KScSTe (Pmm2, orthorhombic) by r²SCAN (remark: doubtful) -> hole conductivity effective mass (directional harmonic mean) 0.746 m_0
CoNi$_4$Si$_{10}$ (R-3m, rhombohedral), +1.5% uniaxial strain parallel to [0001] by PBE -> cell volume per atom 13.4 Å³/atom
NaSn$_2$As$_2$ (R-3m, rhombohedral), +2.4% uniaxial strain parallel to [1-100] by PET-OMAD-S (machine-learned potential) -> cell volume per atom 25.8 Å³/atom [lab value: unstrained NaSn2As2 (R-3m): volume 25.55 Å³/atom (diffraction)]
ZrTiSi$_2$ (Cmmm, orthorhombic) by LAK (remark: doubtful) -> avg. Fermi velocity v$_F$ 3.898 10⁵ m/s
ZnCl2 (Pna21), -1.6% uniaxial strain along [010] by PBEsol -> strain energy per atom 0.290 meV per atom, uniaxial stress σ (positive in tension) -0.108 GPa
ZrSiC$_2$ (P6$_3$mc, hexagonal) by GW (G₀W₀@PBE) -> calculated band gap 1.13 eV
WMoCo6 (P-6m2) by PET-OMat-S (machine-learned potential) -> E$_f$ -0.08 eV/atom
NaAlPb (P4/nmm, tetragonal) by PW91 (remark: doubtful) -> DOS within ~0.2 eV of E$_F$ 0.202 states/eV per atom
Zr$_3$SiO$_8$ (P2/m, monoclinic) by PBEsol -> E$_f$ -3.21 eV/atom
Sn$_2$GeSiO$_8$ (P2/m, monoclinic) by PBEsol -> average electron effective mass 0.23 m_0
B2 TiPt by PBE -> a-axis lattice constant 3.177 Å, density 12.58 g/cm^3, mean nearest-neighbour (NN) spacing 2.752 Å [lab value: a = 3.192 Å (diffraction)]
Ta$_2$Ru$_2$PtCo$_3$ (C2/m, monoclinic) by MACE-MPA-0 (machine-learned potential) -> G$_{VRH}$ 120.5 GPa, modulus of elasticity (Hill average) 313.6 GPa
BaAl2SnO6 (R32) by rSCAN (remark: doubtful: it includes the strain energy of another functional's geometry) -> E$_f$ -2.53 eV/atom
Co2PCl (R3m), at 4 GPa by LDA -> cell volume per atom 14.1 Å³/atom
MnMo (Pm-3m) by revTPSS -> DOS within ~0.2 eV of E$_F$ 1.333 states/eV per atom, avg. Fermi velocity v$_F$ 3.678 10⁵ m/s
BaPbTi2O6 (I4mm) by GLLB-SC -> calculated direct band gap 4.036 eV
CoCu$_2$ (I4/mmm, tetragonal) by PBE -> DOS within ~0.2 eV of E$_F$ 0.819 states/eV per atom, avg. Fermi velocity v$_F$ 3.549 10⁵ m/s, spin polarization near E$_F$ -62.15 %, maximum local spin moment 1.649 Bohr magnetons
C11b molybdenum disilicide by revPBE -> cell volume per atom 13.7 Å³/atom [lab value: volume 13.42 Å³/atom (diffraction)]
CSi$_3$ (R3m, rhombohedral) by PBEsol -> cell volume per atom 14.3 Å³/atom
Hf$_2$S$_2$SeTe (Pm, monoclinic), -0.5% uniaxial strain parallel to [010] by PBE+D3(BJ) -> strain energy per atom 0.206 meV per atom, uniaxial stress σ (positive in tension) -0.490 GPa
InN (F-43m) by PBEsol -> cell volume per atom 15.4 Å³/atom [lab value: InN (P63mc): volume 15.39 Å³/atom (diffraction)]
Ca5As3H (P63/mcm), +2% biaxial strain in the (0001) plane, other dimensions held by MACE-MPA-0+D3(BJ) (machine-learned potential) -> strain energy per atom 8.784 meV per atom, average in-plane stress (σ$_{xx}$ + σ$_{yy}$)/2 (tensile > 0) 3.009 GPa
In$_2$GaAlO$_6$ (R3, rhombohedral), (11-20) biaxial strain, ε$_∥$ = +1.5%, ε$_⊥$ = 0 by PBEsol (remark: doubtful) -> hole conductivity effective mass (directional harmonic mean) 1.862 m_0
Ca$_2$ZnO$_3$ (Immm, orthorhombic), +1.2% isotropic strain within the (001) plane by PET-OMat-S (machine-learned potential) -> strain energy per atom 2.675 meV per atom, average in-plane stress (σ$_{xx}$ + σ$_{yy}$)/2 (tensile > 0) 2.771 GPa